1. α-CsCl, ε_biax = +0.5% in the (111) plane: GW (G0W0@PBE) theoretical minimum direct band gap 7.830 eV [measured: unstrained CsCl (Pm-3m): band gap 8.3 eV]
2. BaPbHfZrO₆ (Pmmm), ε_biax = +3% in the (001) plane: HSE06@PBE theoretical minimum direct band gap 5.052 eV
3. AlB₃N₂P₂ (P-6m2), using the GaB₃N₂P₂ cell parameters: LDA (remark: doubtful: the gap is so narrow that the bands may be crossed or inverted) theoretical minimum direct band gap 0.058 eV
4. CsLiH₄SO₅ (Cm): LDA theoretical minimum direct band gap 4.716 eV
5. CaCdBr4 (P2/m): LDA theoretical minimum direct band gap 2.725 eV
6. WMo3S5Se3 (Cm), -1.5% biaxial strain in the (100) plane: r2SCAN+D3(BJ)-ATM theoretical minimum direct band gap 1.440 eV
7. ordered Cd₀.₅Zn₀.₅S (P-3m1): optB88-vdW theoretical minimum direct band gap 1.231 eV
8. Bi₂Te₃, isolated sheet, strained -1% along both in-plane axes: r²SCAN theoretical minimum direct band gap 1.519 eV